First-principles data

r2SCAN predicts that AgNi$_2$Sn$_6$ in C2/m, no. 12 (+0.75% isotropic strain within the (001) plane) has a lattice parameter along the a axis of 13.04 Å, a length of lattice vector b of 4.220 Å, a unit cell dimension c of 9.137 Å, a density ρ of 7.946 g cm⁻³, an average nearest-neighbour interatomic distance of 2.659 Å and a shortest Ni–neighbor distance in the first coordination shell of 2.598 Å.
rev-vdW-DF2 predicts that F$_2$O$_2$Pd in P$\bar{1}$, no. 2 has a lattice parameter along the a axis of 4.768 Å, a length of lattice vector b of 5.450 Å, a unit cell dimension c of 5.688 Å, a density ρ of 4.574 g cm⁻³ and an average nearest-neighbour interatomic distance of 1.726 Å.
When C4F2O2Tl (P-1) is measured, a = 3.718, b = 6.76, c = 10.202 Å (293 K, X-ray diffraction, on the paper's own axes). r2SCAN predicts that C$_4$F$_2$O$_2$Tl in P$\bar{1}$, no. 2 (uniaxial strain ∥ [010]: +0.75%) has a lattice parameter along the a axis of 3.643 Å, a length of lattice vector b of 6.834 Å, a unit cell dimension c of 10.15 Å, a density ρ of 4.449 g cm⁻³, an average nearest-neighbour interatomic distance of 1.484 Å and a shortest Tl–neighbor distance in the first coordination shell of 2.782 Å.
When C13H10N4O5 (C2) is measured, a = 20.95, b = 4.712, c = 6.715 Å (single crystal, single-crystal X-ray diffraction, on the paper's own axes). HSE06+D3 gives C$_{13}$H$_{10}$N$_4$O$_5$ in C2, no. 5 (-1.5% isotropic strain within the (010) plane) a lattice parameter along the a axis of 20.48 Å, a length of lattice vector b of 4.734 Å, a unit cell dimension c of 6.622 Å, a density ρ of 1.626 g cm⁻³, an average nearest-neighbour interatomic distance of 1.147 Å and a shortest C–neighbor distance in the first coordination shell of 1.078 Å.
r2SCAN gives CrF$_2$Sn$_2$Te$_2$ in P$\bar{4}$m2, no. 115 (+3% isotropic strain within the (001) plane) (remark: not the ground state) a lattice parameter along the a axis of 4.184 Å, a unit cell dimension c of 9.530 Å, a density ρ of 5.798 g cm⁻³, an average nearest-neighbour interatomic distance of 2.619 Å, a shortest Sn–neighbor distance in the first coordination shell of 2.525 Å and a longest Sn bond length in the first coordination shell of 2.525 Å.
PBEsol gives Br$_6$In$_2$KSc in R3, no. 146 a lattice parameter along the a axis of 7.848 Å, a unit cell dimension c of 19.43 Å, a density ρ of 3.812 g cm⁻³, an average nearest-neighbour interatomic distance of 2.801 Å, a shortest Sc–neighbor distance in the first coordination shell of 2.624 Å and a longest Sc bond length in the first coordination shell of 2.663 Å.
PBEsol predicts that CoCuNi$_2$Pt$_4$ in P4mm, no. 99 has a lattice parameter along the a axis of 2.690 Å, a unit cell dimension c of 14.35 Å, a density ρ of 16.32 g cm⁻³ and an average nearest-neighbour interatomic distance of 2.603 Å.
As measured, Cu3O5Sr2 (Cmmm) has a = 3.929 Å (290 K, powder X-ray diffraction, on the paper's own axes). r2SCAN gives Cu$_3$O$_5$Sr$_2$ in Cmmm, no. 65 a lattice parameter along the a axis of 3.915 Å, a length of lattice vector b of 19.33 Å, a unit cell dimension c of 3.473 Å, a density ρ of 5.634 g cm⁻³, an average nearest-neighbour interatomic distance of 2.047 Å and a shortest Sr–neighbor distance in the first coordination shell of 2.615 Å.
r²SCAN+rVV10 predicts that GeInTe$_3$ in P$\bar{3}$1m, no. 162 has a lattice parameter along the a axis of 7.151 Å, a unit cell dimension c of 7.224 Å, a density ρ of 5.920 g cm⁻³ and an average nearest-neighbour interatomic distance of 2.632 Å.
In the lab, CoGeMn2 (F-43m) at ambient pressure shows a = 5.8 Å (polycrystal, powder XRD). r2SCAN gives CoGeMn$_2$ in F$\bar{4}$3m, no. 216 (P = 12 GPa) (remark: doubtful) a lattice parameter along the a axis of 5.648 Å, a density ρ of 8.902 g cm⁻³, an average nearest-neighbour interatomic distance of 2.446 Å, a shortest Co–neighbor distance in the first coordination shell of 2.446 Å and a longest Co bond length in the first coordination shell of 2.446 Å.
When unstrained CSi (P3m1) is measured, a = 3.078, c = 90.65 Å (diffraction). When unstrained CSi (phase not stated) is measured, the density is 3.2 g/cm³ (fiber). HSE06 gives 36H-CSi (uniaxial strain ∥ [0001]: +1.5%) a lattice parameter along the a axis of 3.070 Å, a unit cell dimension c of 91.82 Å, a density ρ of 3.199 g cm⁻³, an average nearest-neighbour interatomic distance of 1.885 Å, a shortest Si–neighbor distance in the first coordination shell of 1.884 Å and a longest Si bond length in the first coordination shell of 1.911 Å.
PBEsol predicts that CrPt in P4/mmm, no. 123 has a lattice parameter along the a axis of 2.653 Å, a unit cell dimension c of 3.812 Å, a density ρ of 15.29 g cm⁻³ and an average nearest-neighbour interatomic distance of 2.653 Å.
Experimentally, unstrained CuGaS2 (chalcopyrite, I-42d) has a = 5.356, c = 10.43 Å. Experimentally, unstrained CuGaS2 (gallite, I-42d) has a density of 4.2 g/cm³. HSE06 predicts that chalcopyrite CuGaS2 in I-42d (-2.4% biaxial strain in the (110) plane) has a lattice parameter along the a axis of 5.346 Å, a unit cell dimension c of 10.28 Å, a density ρ of 4.466 g cm⁻³, an average nearest-neighbour interatomic distance of 2.272 Å, a shortest S–neighbor distance in the first coordination shell of 2.266 Å and a longest S bond length in the first coordination shell of 2.309 Å.
r2SCAN gives double perovskite CoFeLa$_2$O$_6$ in R$\bar{3}$, no. 148 (uniaxial strain ∥ [0001]: -0.75%) a lattice parameter along the a axis of 5.502 Å, a unit cell dimension c of 13.09 Å, a density ρ of 7.093 g cm⁻³, an average nearest-neighbour interatomic distance of 2.032 Å, a shortest La–neighbor distance in the first coordination shell of 2.436 Å and a longest La bond length in the first coordination shell of 2.735 Å.
When C4H10F4GeS2 (P21/c) is measured, a = 7.115, b = 11.182 Å (single crystal, 120 K, single-crystal X-ray diffraction, on the paper's own axes). HSE06+D3 predicts that C$_4$H$_{10}$F$_4$GeS$_2$ in P2$_1$/c, no. 14 has a lattice parameter along the a axis of 7.132 Å, a length of lattice vector b of 11.21 Å, a unit cell dimension c of 11.99 Å, a density ρ of 2.100 g cm⁻³, an average nearest-neighbour interatomic distance of 1.319 Å and a lattice angle β of the conventional cell of 116.7 degrees.
r2SCAN gives IrMn$_2$ in C2/m, no. 12 (P = 6 GPa) a lattice parameter along the a axis of 9.205 Å, a length of lattice vector b of 2.598 Å, a unit cell dimension c of 6.021 Å, a density ρ of 14.41 g cm⁻³, an average nearest-neighbour interatomic distance of 2.414 Å and a shortest Mn–neighbor distance in the first coordination shell of 2.346 Å.